Calculated properties

Sr2Mo3O8 [P63mc]; r2SCAN+U; shear modulus μ: 34 GPa; modulus of elasticity: 93 GPa
TlGeF3 [P1]; r2SCAN; ΔHf: -2.13 eV/atom
O'3-NaNiO2 [C2/m], temperature: 300, grain: 1; r2SCAN+U (remark: without scattering by spins); r2SCAN+U Boltzmann-transport lattice thermal conductivity κl along the highest-κ direction at 300 K: 30.23 W/m-K; orientation-averaged κph at 300 K with all elements monoisotopic (Boltzmann transport, r2SCAN with a Hubbard U correction): 17.59 W/m-K; BTE-calculated LTC along the a axis at 300 K using r2SCAN+U: 13.20 W/m-K; lattice thermal conductivity along the b axis at 300 K (BTE, r2SCAN+U): 30.23 W/m-K; c-axis lattice thermal conductivity at 300 K from the Boltzmann transport equation with r2SCAN+U: 8.61 W/m-K
BaSrCeZrO6 [P21]; HSE06; computed minimum direct band gap: 4.22 eV; computed Eg^SOC: 4.11 eV
Ca4Al6O13 [I-43m], temperature: 300; HSE06; four-phonon scattering rate normalized to the total rate for heat-carrying phonons at 300 K (BTE at the HSE06 level): 7.0 %
LiPt [P-6m2]; the Boltzmann equation for a metal (r2SCAN, scaled by Ziman's formula, with PBEsol's spin-orbit correction); phonon contribution to the resistivity at 77 K from Ziman's formula with the r2SCAN functional and any spin-orbit coupling (SOC) correction: 0.89 μΩ cm
laitakarite (Bi4Se3) [R-3m]; r2SCAN+rVV10; atomic volume: 30.6 Å^3/atom; vs experiment: volume = 30.08 Å³/atom (diffraction)
Sr2Ru3O8 [C2/m]; r2SCAN; ρ: 5.60 g/cm³; energy above the lowest-energy combination of other phases: 39 meV atom⁻¹; energy of cohesion: 5.29 eV/atom